First-principles data

CdZn3S4 in I-42m / HSE06 / computed bandgap 2.9 eV [observed: Cd0.25Zn0.75S (alloy, P63mc): band gap 3.2 eV (film, optical absorption)]
AgCuZnSiTe4 in I-4 / r2SCAN+rVV10 / computed bandgap 0.8 eV
Er2PtAu in Pmc21 / r²SCAN (remark: 4f levels left out) / computed bandgap 0.0 eV
3R-MoS2 / HSE06+D3 / computed bandgap 1.2 eV
cubic SrZrO3 / HSE06 / computed bandgap 4.9 eV
SnGe2O6 in P42/mnm, start: HSE06 / GW (G0W0 from HSE06) / computed bandgap 4.4 eV
NaY2Te3 in Immm / r²SCAN / computed bandgap 0.0 eV
Te3Se in C2/m / r2SCAN+rVV10 / computed bandgap 0.0 eV